We ran HSE06+D3 on triclinic Bi$_{3}$AsO$_{6}$ (P$\bar{1}$, #2) and found that its volume is 16.8 Å3/atom.
We ran DFT (r2SCAN) on rhombohedral AgTaO$_{3}$ (R$\bar{3}$c, #167) and found that its volume is 12.1 Å3/atom. As measured, AgTaO3 (R3c) has a volume of 12.10 Å³/atom (diffraction).
When orthorhombic Ba$_{3}$ZrTi$_{2}$N$_{6}$ (Pmmn, #59) is calculated with DFT (r2SCAN), the volume is 16.7 Å3/atom.
We ran r²SCAN+U+rVV10 on rhombohedral CuTaO$_{3}$ (R$\bar{3}$c, #167) and found that its volume is 11.0 Å3/atom.